{"compound": "CsRbCa2Sb2", "space_group": "P4mm", "method": "HSE06", "atomic volume [Å3/atom]": 42.7}
{"compound": "tetragonal SrCuSF", "space_group": "P4/nmm", "system": "-3.6% uniaxial strain along [001]", "method": "MS2", "atomic volume [Å3/atom]": 16.4, "experiment": "unstrained SrCuSF (P4/nmm): volume = 16.94 Å³/atom (diffraction)"}
{"compound": "tetragonal TiRh", "system": "+2% biaxial strain in the (001) plane", "method": "r²SCAN-L", "atomic volume [Å3/atom]": 15.0, "experiment": "unstrained TiRh (P4/mmm): volume = 14.95 Å³/atom (diffraction)"}
{"compound": "C16H11ClO", "space_group": "P1", "system": "+2.25% uniaxial strain along [010]", "method": "r²SCAN+D3(BJ)", "atomic volume [Å3/atom]": 10.0, "experiment": "unstrained C16H11ClO (P1): volume = 10.22 Å³/atom (100 K, diffraction)"}
{"compound": "rhombohedral Y₇LuC₃N", "space_group": "R3m", "system": "at 4.5 GPa", "method": "PBEsol", "atomic volume [Å3/atom]": 20.2}
{"compound": "tetragonal HfVSb (hafnium vanadium antimonide)", "space_group": "I4/mmm", "system": "+0.5% biaxial strain in the (110) plane", "method": "BEEF-vdW", "atomic volume [Å3/atom]": 19.6}
{"compound": "Cu3Au-type Pt₃In", "system": "+0.8% uniaxial strain along [110]", "method": "PBEsol", "atomic volume [Å3/atom]": 16.0, "experiment": "unstrained Pt3In (Pm-3m): volume = 15.86 Å³/atom (diffraction)"}
{"compound": "orthorhombic C₂Cl₄N₃P", "space_group": "Cmcm", "system": "at 0.5 GPa", "method": "r²SCAN+D3(BJ)", "atomic volume [Å3/atom]": 18.6}
{"compound": "monoclinic MoSn₃S₆Se₂", "space_group": "C2/m", "system": "at 1 GPa", "method": "MACE-MPA-0 (machine-learned potential)", "atomic volume [Å3/atom]": 23.6}
{"compound": "WSnTe4", "space_group": "Cm", "method": "r²SCAN+rVV10", "atomic volume [Å3/atom]": 27.4}
{"compound": "rhombohedral Mg₃GeZn₃O₇", "space_group": "R3m", "method": "PBEsol", "atomic volume [Å3/atom]": 12.4}
{"compound": "tetragonal Pt-Al-Pb compound PtAl₄Pb", "space_group": "P4/mmm", "method": "PET-OMat-S (machine-learned potential)", "remark": "doubtful: it relaxed to a cell whose proportions differ from the given one's by over 8%", "atomic volume [Å3/atom]": 21.3}
{"compound": "CoNi6Sb", "space_group": "P4/mmm", "system": "+1% biaxial strain in the (110) plane", "method": "PBEsol", "atomic volume [Å3/atom]": 11.6}
{"compound": "trigonal Ta₃CrAl₂C₂ (tantalum chromium aluminum carbide)", "space_group": "P3m1", "method": "PBEsol", "atomic volume [Å3/atom]": 13.3}
{"compound": "trigonal Ga₇AlTe₂Se₆", "space_group": "P3m1", "system": "at 4 GPa", "method": "r²SCAN+D3(BJ)", "atomic volume [Å3/atom]": 23.5}
{"compound": "trigonal CsKNaAs (cesium potassium sodium arsenide)", "space_group": "P3̄m1", "method": "LDA", "atomic volume [Å3/atom]": 33.0}
{"compound": "orthorhombic Ag₂MgCl₂Br₂", "space_group": "Cmmm", "method": "r²SCAN", "atomic volume [Å3/atom]": 24.8}
{"compound": "monoclinic AuPF₆", "space_group": "C2/c", "method": "PBEsol", "remark": "doubtful", "atomic volume [Å3/atom]": 15.9}
{"compound": "trigonal Zn-Pr-Bi compound Zn₃PrBi₂", "space_group": "P3̄m1", "system": "+2.4% biaxial strain in the (0001) plane", "method": "PBEsol", "atomic volume [Å3/atom]": 23.1}
{"compound": "triclinic C₂₂H₃₂Se₄", "space_group": "P1̄", "method": "r²SCAN+D3(BJ)", "atomic volume [Å3/atom]": 9.3}
{"compound": "tetragonal WC (tungsten carbide)", "space_group": "P4/nmm", "method": "rSCAN", "atomic volume [Å3/atom]": 10.4, "experiment": "WC (P-6m2): volume = 10.38 Å³/atom (300 K, diffraction)"}
{"compound": "tetragonal Cu₄O₃ (copper oxide)", "space_group": "I4₁/amd", "system": "+1.5% uniaxial strain along [100]", "method": "MACE-MPA-0 (machine-learned potential)", "atomic volume [Å3/atom]": 12.4, "experiment": "unstrained Cu4O3 (I41/amd): volume = 12.09 Å³/atom (diffraction)"}
{"compound": "delafossite ScCuO2", "space_group": "R-3m", "method": "r²SCAN-L", "atomic volume [Å3/atom]": 12.8, "experiment": "volume = 12.75 Å³/atom (diffraction)"}
{"compound": "monoclinic Cs₂PtIClBr₂", "space_group": "Pm", "method": "r²SCAN", "atomic volume [Å3/atom]": 42.6}